Simulation summary

| compound | symmetry | system | functional | remark | result | experiment |
|---|---|---|---|---|---|---|
| BaSrHf2O6 | P4/mmm, No. 123 | (110) plane strained biaxially by -0.8% | PBEsol | - | lattice strain perpendicular to the (110) planes 0.544 % | - |
| Al7P6As | Cm, No. 8 | - | GFN1-xTB (tight binding) | - | Hill shear modulus 36.62 GPa; Young's modulus (Voigt–Reuss–Hill average) 93.46 GPa; Poisson's ratio (Voigt–Reuss–Hill average) 0.276; theoretical Vickers hardness (Hv, empirical model) 5.529 GPa; speed of sound (longitudinal, polycrystalline) 6.903 km s⁻¹; polycrystalline transverse sound velocity 3.839 km s⁻¹ | - |
| CsCl-type AlIr | - | - | PBEsol | doubtful | electronic density of states near the Fermi level (within about 0.2 eV) 0.264 states/eV per atom | - |
| LuMn4Al8 | I4/mmm | at 8 GPa | PBEsol | - | electronic density of states near the Fermi level (within about 0.4 eV) 0.598 states/eV per atom | - |
| InGaAl2O6 | R3, No. 146 | (0001) plane strained biaxially by -0.8% | PBE | - | average electron effective mass 0.30 m_0 | - |
| Mn2IrCoGe2 | P-6m2 | - | AM05 | - | electronic density of states near the Fermi level (within about 0.2 eV) 0.721 states/eV per atom; spin polarization near the Fermi level -9.95 %; largest atomic spin magnetic moment 2.775 μB | - |
| KNi2Hg9 | P6/mmm, No. 191 | - | MACE-MPA-0 (machine-learned potential) | - | Hill shear modulus 7.59 GPa; Young's modulus (Voigt–Reuss–Hill average) 20.86 GPa; second-order elastic constant C11 42.90 GPa; second-order elastic constant C12 33.30 GPa; second-order elastic constant C13 17.98 GPa; second-order elastic constant C33 33.29 GPa | - |
| InYAl4N6 | P3m1, No. 156 | - | PET-MAD-S 1.6 (machine-learned potential) | - | ΔHf -1.24 eV/atom | - |
| PbGeS2Se2 | - | free-standing 2D crystal | PBEsol | - | electronic density of states near the Fermi level (within about 0.2 eV) 0.251 states/eV per atom | - |
| SnGeO4 | Imm2, No. 44 | - | MACE-MPA-0 (machine-learned potential) | - | energy per atom referenced to the Cmmm atomic arrangement -1.715 meV/atom | - |
| AgAlTe2 | I-42d | +2.25% biaxial strain in the (001) plane, other dimensions held | SCAN | - | hole effective mass (harmonic mean over directions) 0.284 m_0 | - |
| La2Co3 | Cmce, No. 64 | (001) plane strained biaxially by +2% | PBE | - | cell volume per atom 19.3 Å³ per atom | unstrained La2Co3 (Cmce): volume = 19.59 Å³/atom (diffraction) |
| HfTi3S8 | Cm | - | HSE06 | - | calculated minimum direct band gap 1.403 eV | - |
| Li2TaPO6 | R-3, No. 148 | - | r2SCANh | - | calculated minimum direct band gap 5.198 eV | - |
| LiAgGa2S4 | I-42m, No. 121 | (001) plane strained biaxially by +1.2% | PBEsol | - | E_strain 1.424 meV/atom; ⟨σ∥⟩ (tension positive) 0.972 GPa | - |
| Ni4PtGe3 | Pm | - | PBE | - | cell volume per atom 13.5 Å³ per atom | - |